| formula | symmetry | system | theory | remark | result | observed |
|---|---|---|---|---|---|---|
| Cd1 S4 Y2 | Fd-3m, No. 227 | at the lattice parameters of Sc<sub>2</sub>CdS<sub>4</sub> | r²SCAN | - | mean distance to the nearest neighbour 2.494 Å; mean distance from the Y site to its 6 nearest neighbours 2.640 Å | - |
| S4 Se2 Sn1 Ta2 | P3m1, No. 156 | - | HSE06+D3(BJ) | - | energy of formation -0.8 eV/atom | - |
| Nb1 Rh5 | Cmmm, No. 65 | (010)-plane biaxial strain: -1.6% | PBEsol | - | volume 14 Å³/atom | - |
| Hg4 N12 O1 P6 | I-43m, No. 217 | - | BEEF-vdW | - | mean electron mass 0.77 m_e | - |
| Br2 I2 Rb2 Sn1 | I4/mmm, No. 139 | - | r²SCAN | - | elastic constant C13 5.82 GPa; elastic constant C33 26.25 GPa; elastic constant C44 3.06 GPa; Poisson's ratio (Hill average) 0.316; longitudinal speed of sound in a polycrystal 2.467 km/s; transverse speed of sound in a polycrystal 1.280 km/s | - |
| Sb4Te3 | R-3m | - | LDA+SOC | - | volume 30 Å³/atom | - |
| In4BP4Sb | Imm2 | - | r²SCAN | - | energy of formation 0.0 eV/atom | - |
| As2 Ga1 In3 P2 | Amm2, No. 38 | - | PBEsol | - | energy of formation -0.2 eV/atom | - |
| hexagonal WSi2 | P6222 | - | r²SCAN | - | median energy of the optical transitions 3.306 eV | - |
| Hf1 Nb3 O8 | Pmmm, No. 47 | uniaxially strained by -1% along [100] | PET-OMAD-S (machine-learned potential) | - | energy relative to the unstrained cell 0.831 meV/atom; uniaxial stress, positive in tension -2.257 GPa | - |
| Cd3 Mg1 Se1 Te3 | Amm2, No. 38 | - | r²SCAN | - | mean electron mass 0.12 m_e | - |
| Al1 Au8 Zn2 | C2/m, No. 12 | (100)-plane biaxial strain: -2% | r²SCAN | - | volume 17 Å³/atom | - |
| HfNbGe2 | P-6m2 | at 5 GPa | HSE06 | - | theoretical band gap 0.0 eV | - |
| Nb8 Re1 | I4/mmm, No. 139 | at 12 GPa | r2SCAN+rVV10 | - | density of states within about 0.2 eV of the Fermi level 0.997 states/eV per atom | - |
| Pd3 Zr1 | Pm-3m, No. 221 | at the lattice parameters of YPd<sub>3</sub> | rev-vdW-DF2 | - | density of states within about 0.2 eV of the Fermi level 0.552 states/eV per atom; mean Fermi velocity 2.142 10⁵ m/s; Poisson's ratio (Hill average) 0.283; longitudinal speed of sound in a polycrystal 4.641 km/s; transverse speed of sound in a polycrystal 2.554 km/s; elastic Debye temperature 327.9 K | - |
| Ag2SnSiTe4 | P1 | +4.5% uniaxial strain along [010] | PBEsol | doubtful: the gap is so narrow that the bands may be inverted | hole mass (harmonic mean over directions) 0.207 m_e | - |
| C<sub>6</sub>H<sub>5</sub>NO<sub>3</sub> | P2<sub>1</sub>/m, No. 11 | at 1 GPa | HSE06+D3 | - | volume 9 Å³/atom | C6H5NO3 (P21/m) at ambient pressure: volume 9.91 Å³/atom (125 K, diffraction) |
| Ti | Fd-3m, No. 227 | - | r²SCAN | - | net moment 1.2 μB/atom | - |
| Ga1 Rh2 Ti2 Zn1 | C2/m, No. 12 | - | r²SCAN | - | density of states within about 0.2 eV of the Fermi level 0.550 states/eV per atom | - |
| Al6 Ga2 Mn1 | P-62m, No. 189 | uniaxially strained by -1% along [0001] | PBEsol+DMFT | - | largest lasting moment of a d shell in the paramagnet 0.288 μB; largest instantaneous moment of a d shell 1.841 μB; mass enhancement of the quasiparticles 1.133 | - |
| Al3 Cu2 | P-3m1, No. 164 | uniaxially strained by +0.8% along [1-100] | EAM (force field) | - | volume 14 Å³/atom | - |
| Al3 Ga2 P8 Sc3 | Cmm2, No. 35 | (001)-plane biaxial strain: -0.8% | TPSS | doubtful | hole mass (harmonic mean over directions) 1.412 m_e | - |
| Cs1 Ge1 N1 | P4/nmm, No. 129 | - | PBEsol | - | static permittivity 7 | - |
| Pb2 S3 Sn1 | Pmmn, No. 59 | - | r²SCAN | - | theoretical band gap 0.8 eV | - |
| Bi1 Cu1 O2 | P2<sub>1</sub>/m, No. 11 | - | GW (G0W0 from PBE) | - | theoretical smallest direct gap 1.544 eV | - |
| WTaTe4 | Cmm2 | - | OFR2 | - | density of states within about 0.2 eV of the Fermi level 0.536 states/eV per atom | - |
| Al3N2P | Cmc21 | on the lattice of Ga3N2P | SCAN+rVV10 | - | theoretical smallest direct gap 3.192 eV | - |
| Mg3Pt3Zn2 | Immm | - | PET-OMat-S (machine-learned potential) | - | energy of formation -0.7 eV/atom | - |
| As1 In2 P5 Sb2 | I-4m2, No. 119 | at the lattice parameters of In<sub>2</sub>AsAl<sub>2</sub>P<sub>5</sub> | HISS+SOC | - | density of states within about 0.2 eV of the Fermi level 0.397 states/eV per atom | - |
| As6 Ga2 In1 Sb3 | P3m1, No. 156 | - | r2SCAN+D3(BJ) | - | volume 29 Å³/atom | - |
| Bi1 Br1 Po1 | P3m1, No. 156 | uniaxially strained by +3% along [11-20] | HSE06+BSE | - | median energy of the optical transitions 2.982 eV | - |
| ordered TiIn<sub>0.8</sub>Ga<sub>0.2</sub> | P4/mmm, No. 123 | - | HSEsol | - | theoretical band gap 0.0 eV | - |